Calculated properties

[GGA-PBEsol] In, (001) slab, thickness ~9 Å, Ga replacing the outermost In atoms: calculated band gap = 0.00 eV
[GGA-PBE] body-centered cubic Au(111), 13.1 Å thick film: calculated band gap = 0.00 eV; vs experiment: bulk Au (Fm-3m): band gap = 0 eV (a metal, no gap)
[HSE] Ag₂TaSbO₆ (R3̄): calculated band gap = 3.27 eV
[rev-vdW-DF2] V3Sb2 (R-3m): calculated band gap = 0.00 eV; vs experiment: band gap = 0 eV (a metal, no gap)
[HSE] SrTeO₃ (P2₁/m): calculated band gap = 2.41 eV
[HSE06@PBE] PbSbO₂Br (I4mm): calculated band gap = 2.31 eV; vs experiment: PbSbO2Br (alloy, I4/mmm): band gap = 2.67 eV (UV/Vis diffuse reflectance)
[HSE06+D3(BJ)] Li₂ClF(110) (P4/mmm), 21.2 Å thick film (remark: doubtful: the cells may differ in a second way, such as a distortion that only some of them made, so their differences needn't come from the stated change): calculated band gap = 7.53 eV
[GGA-PBEsol] ordered Mg₀.₂₅Zn₀.₇₅S₀.₅Se₀.₅(112̄0) (P3m1), 5.9 Å thick film: calculated band gap = 2.54 eV